Simulation summary

[r2SCAN meta-GGA] FeGa2MnNi4 (P4/mmm, No. 123), +1% [001] uniaxial strain: unit-cell parameter a = 3.791 Å, cell length c = 6.584 Å, crystal density = 8.509 g/cm³, mean distance to the closest neighbouring atom = 2.498 Å, distance from manganese to the closest atom in its first coordination shell = 2.537 Å, maximum first-shell bond length around manganese = 2.681 Å
[HSE06 hybrid DFT] AlCa3NSb2 (Immm, No. 71): calculated band gap = 0.00 eV
[HSE06 hybrid DFT] ordered Hg0.4Cd0.6Se (R3m, No. 160): calculated minimum direct energy gap = 0.665 eV
[rev-vdW-DF2] Se2Ti (Pa-3, No. 205): shear sound speed (polycrystalline) = 2.430 km/s, θD from the mean sound velocity = 295.3 K; vs measured: Se2Ti (hexagonal layered, charge density wave state, P-3m1): Debye temperature 220 K (ceramic, calorimetric, low-temperature heat capacity fit)
[DFT (PBEsol)] Al5Co2Ni (R-3m, No. 166), at 1.5 GPa: density of electronic states g(E) within roughly 0.2 eV on either side of the Fermi level = 0.827 states/eV per atom, DOS spin polarization near EF = -48.06 %, largest local magnetic moment (spin contribution) = 1.245 μB
[r²SCAN+rVV10+SOC] C22H12S4 (P-1, No. 2) (remark: doubtful: the cell isn't fully relaxed): heat of formation = 0.02 eV atom⁻¹
[HSE06 hybrid DFT] 2H delafossite AlCuO2, biaxially strained by +1.5% in the (10-10) plane, cell otherwise fixed: electron effective mass m* = 0.64 m_e
[DFT-LDA] MnNbO3 (R-3): density of electronic states g(E) within roughly 0.2 eV on either side of the Fermi level = 0.319 states/eV per atom, DOS spin polarization near EF = -65.14 %, largest local magnetic moment (spin contribution) = 4.097 μB
[DFT (PBEsol)] Mo4Nb3Ta2 (P-3m1, No. 164) (remark: doubtful): density of electronic states g(E) within roughly 0.2 eV on either side of the Fermi level = 0.643 states/eV per atom
[HSE06+D3] n-butane (C4H10), -1.2% (001) biaxial strain (remark: doubtful: two programs disagree under rVV10): electron effective mass m* = 2.19 m_e
[r2SCAN meta-GGA] Ga7P4Sb3 (R3m, No. 160), -1.5% (11-20) biaxial strain: E(ε) − E(0) = 5.087 meV/atom, average in-plane stress (tensile positive) = -2.292 GPa
[r2SCAN meta-GGA] AlAu2CuTe4 (P1, No. 1): crystal density = 7.222 g/cm³, mean distance to the closest neighbouring atom = 2.614 Å, unit-cell parameter a = 7.545 Å, b-axis length = 7.561 Å, cell length c = 8.583 Å
[r2SCAN meta-GGA] Co2AgCu2In (P-6m2): power reflection coefficient at 589 nm = 58.40 %, index of refraction at 589 nm = 1.984, k (589 nm) = 3.189, index of refraction at 193 nm = 1.243, k (193 nm) = 1.896
[PET-MAD-S 1.6 (machine-learned potential)] Cl5RbZn2 (C2, No. 5): heat of formation = -1.64 eV atom⁻¹
[DFT (PBEsol)] TiCoNi2Ge2 (P4mm) (remark: doubtful: the cell is unstable against strain in DFT): B0 = 164 GPa
[r²SCAN+rVV10] dry ice (CO2): calculated minimum direct energy gap = 7.510 eV
[SCAN0] FeRbSe2 (C2/c, No. 15): largest local magnetic moment (spin contribution) = 3.690 μB; vs measured: ordered moment 2.66 μB (powder, for Fe, neutron diffraction)
[PET-OMat-S (machine-learned potential)] CCrWZr (P-6m2, No. 187): minimum optical phonon frequency ω_min at the Γ point (imaginary modes negative) = -51.93 cm-1
[r²SCAN+D3(BJ)] C17H15AsO4 (P1) (remark: doubtful): electron effective mass m* = 3.16 m_e
[MS-B86bl] Sn2Te3 (R-3m, No. 166), biaxially strained by +3% in the (0001) plane, cell otherwise fixed: density of electronic states g(E) within roughly 0.2 eV on either side of the Fermi level = 0.484 states/eV per atom
[r2SCAN meta-GGA] CaIn (Pm-3m, No. 221), in the CaLi lattice: density of electronic states g(E) within roughly 0.2 eV on either side of the Fermi level = 0.492 states/eV per atom, Fermi-surface average of vF = 9.551 10⁵ m/s, Hill-averaged shear modulus GH = 14.65 GPa, Hill-averaged Young's modulus = 35.61 GPa, elastic constant C11 = 29.87 GPa, elastic constant C12 = 16.39 GPa
[HSE06 hybrid DFT] Fe6SiC2F6 (P-31m): largest local magnetic moment (spin contribution) = 3.366 μB
[PBEsol+DMFT] Co6NbNi5 (Cmmm, No. 65): largest persistent d-electron local moment in the paramagnet = 0.923 μB, max. instantaneous d moment = 1.738 μB, ratio of the quasiparticle effective mass to the band mass = 2.325
[HISS] O6SnSr2Zr (Pmm2, No. 25): electron effective mass m* = 0.38 m_e
[MACE-MPA-0 (machine-learned potential)] MoTa4Zr (Amm2, No. 38): heat of formation = 0.04 eV atom⁻¹
[revPBE0] H4Si (I-43m, No. 217), biaxially strained by -2.4% in the (111) plane, cell otherwise fixed: calculated minimum direct energy gap = 9.160 eV
[HSE06+BSE] Ba3O4Sn (Amm2, No. 38): power reflection coefficient at 589 nm = 18.34 %, index of refraction at 589 nm = 2.498
[DFT-LDA] MoSi2Ti5 (P-4m2, No. 115) (remark: doubtful: it includes the strain energy of another functional's geometry): heat of formation = -0.53 eV atom⁻¹
[DFT-LDA] C5H8Te3 (C2/c, No. 15), at 2 GPa: calculated minimum direct energy gap = 0.826 eV
[DFT (PBEsol)] Ba6Mo3O14 (P3, No. 143): density of electronic states g(E) within roughly 0.4 eV on either side of the Fermi level = 0.521 states/eV per atom, DOS spin polarization near EF = 42.38 %, largest local magnetic moment (spin contribution) = 0.583 μB
[N12] Ba2NbO6Zr (P4/mmm, No. 123): volume per atom = 14.0 Å³/atom
[rev-vdW-DF2] AlVW (P3m1, No. 156): volume per atom = 14.6 Å³/atom